Computed values

AgAuAl (R3m) / SevenNet-l3i5 (machine-learned potential) (remark: without LO-TO splitting) / highest zone-center phonon frequency 301 cm-1
GaAl2B3N6 (No. 156), shear strain of +4.5% between the [11-20] and [1-100] directions / r²SCAN (remark: without LO-TO splitting) / highest zone-center phonon frequency 1234 cm-1
MoSi2-type Au2Al (I4/mmm), at 12 GPa / EAM (force field) (remark: without LO-TO splitting) / highest zone-center phonon frequency 258 cm-1
sulvanite Cu3NbS4, uniaxially strained by +2% along [001] / MACE-MPA-0 (machine-learned potential) (remark: without LO-TO splitting) / highest zone-center phonon frequency 408 cm-1; vs expt.: unstrained Cu3NbS4 (P-43m): highest zone-centre phonon = 440 cm⁻¹ (infrared reflectivity)
MgGeN2 (No. 156), -0.5% equibiaxial strain in (0001) / GGA-PBEsol (remark: without LO-TO splitting) / highest zone-center phonon frequency 822 cm-1
SrSi2 (P4132), -4.5% biaxial strain in the (111) plane, other dimensions held / r²SCAN (remark: without LO-TO splitting) / highest zone-center phonon frequency 485 cm-1
ordered W0.5Mo0.5O3 (No. 99), 6 GPa / GGA-PBE (remark: without LO-TO splitting) / highest zone-center phonon frequency 1034 cm-1
ordered GeSe0.5Te0.5 (No. 123), 1.5 GPa / DFT-LDA (remark: without LO-TO splitting) / highest zone-center phonon frequency 112 cm-1
PbSi3C2Ge2 (No. 35) / PET-OMAD-S (machine-learned potential) (remark: without LO-TO splitting) / highest zone-center phonon frequency 728 cm-1
ZrSiO4 (No. 65), lattice fixed to that of GeSiO4 / PET-MAD-S 1.6 (machine-learned potential) (remark: without LO-TO splitting) / highest zone-center phonon frequency 1109 cm-1; vs expt.: unstrained ZrSiO4 (zircon, tetragonal, I41/amd): highest zone-centre phonon = 1008 cm⁻¹ (Raman spectroscopy)
K2Mg2SbBi (P4mm) / PET-OMat-S (machine-learned potential) (remark: without LO-TO splitting) / highest zone-center phonon frequency 245 cm-1
Ge3C (No. 164) / PET-MAD-S 1.6 (machine-learned potential) (remark: without LO-TO splitting) / highest zone-center phonon frequency 665 cm-1
Mn2Ir4HgGe (No. 166) / SevenNet-l3i5 (machine-learned potential) (remark: without LO-TO splitting) / highest zone-center phonon frequency 315 cm-1
SiGe (R-3m), +1% uniaxial strain along [11-20] / GFN1-xTB (tight binding) (remark: without LO-TO splitting) / highest zone-center phonon frequency 389 cm-1; vs expt.: Si0.5Ge0.5 (diamond-type random alloy, Fd-3m): highest zone-centre phonon = 490 cm⁻¹ (film, 300 K, Raman scattering)
NbP (No. 109), -0.75% equibiaxial strain in (100) / GGA-PBEsol (remark: without LO-TO splitting) / highest zone-center phonon frequency 397 cm-1; vs expt.: unstrained NbP (I41md): highest zone-centre phonon = 391 cm⁻¹ (single crystal, Raman at room temperature)
AuSbP2O7 (No. 5) / MACE-MPA-0 (machine-learned potential) (remark: without LO-TO splitting) / highest zone-center phonon frequency 1067 cm-1
elpasolite (K2NaAlF6), -1% equibiaxial strain in (111) / GGA-PBEsol (remark: without LO-TO splitting) / highest zone-center phonon frequency 582 cm-1; vs expt.: unstrained K2NaAlF6 (Fm-3m): highest zone-centre phonon = 590 cm⁻¹ (infrared band)
ordered ZnSe0.25Te0.75 (No. 6) / GGA-PBEsol (remark: without LO-TO splitting) / highest zone-center phonon frequency 207 cm-1
SrNi2As2 (No. 139) / RPBE (remark: without LO-TO splitting) / highest zone-center phonon frequency 220 cm-1
Cd3ZnSe2Te2 (No. 156), uniaxially strained by -1.5% along [0001] / SevenNet-0 (machine-learned potential) (remark: without LO-TO splitting) / highest zone-center phonon frequency 195 cm-1
Cs2O6IBr (Cm), -2% biaxial strain in the (001) plane / GGA-PBEsol (remark: without LO-TO splitting) / highest zone-center phonon frequency 784 cm-1
SnGe3 (P-3m1) / GFN1-xTB (tight binding) (remark: without LO-TO splitting) / highest zone-center phonon frequency 245 cm-1
V3Fe (No. 225) / SevenNet-0 (machine-learned potential) (remark: without LO-TO splitting) / highest zone-center phonon frequency 183 cm-1
CuAu-ordered Ga0.5In0.5Sb (No. 115), 1.5 GPa / r²SCAN (remark: doubtful; without LO-TO splitting) / highest zone-center phonon frequency 207 cm-1
rocksalt NbC (No. 225), -0.8% equibiaxial strain in (001) / MEAM (force field) (remark: without LO-TO splitting) / highest zone-center phonon frequency 541 cm-1; vs expt.: unstrained NbC (Fm-3m): zone-centre TO phonon = 17 THz (zone-centre optical mode, TO and LO not distinguished)
AuInO2 (R-3m) / DFT-LDA (remark: without LO-TO splitting) / highest zone-center phonon frequency 645 cm-1
HfTaC2 (No. 123) / SevenNet-l3i5 (machine-learned potential) (remark: without LO-TO splitting) / highest zone-center phonon frequency 553 cm-1
Mg2ZnO3 (P-3m1), -3.6% uniaxial strain along [0001], other dimensions held / GGA-PBE (remark: without LO-TO splitting) / highest zone-center phonon frequency 622 cm-1
rocksalt TiC (No. 225), uniaxially strained by +1% along [001] / MEAM (force field) (remark: without LO-TO splitting) / highest zone-center phonon frequency 704 cm-1
AgCuCl2 (No. 156), -2.4% equibiaxial strain in (0001) / GFN1-xTB (tight binding) (remark: without LO-TO splitting) / highest zone-center phonon frequency 270 cm-1
A15 Nb3Si, 6 GPa / GGA-PBEsol (remark: without LO-TO splitting) / highest zone-center phonon frequency 290 cm-1
HfZr2Al (No. 225) / PET-OMat-S (machine-learned potential) (remark: without LO-TO splitting) / highest zone-center phonon frequency 238 cm-1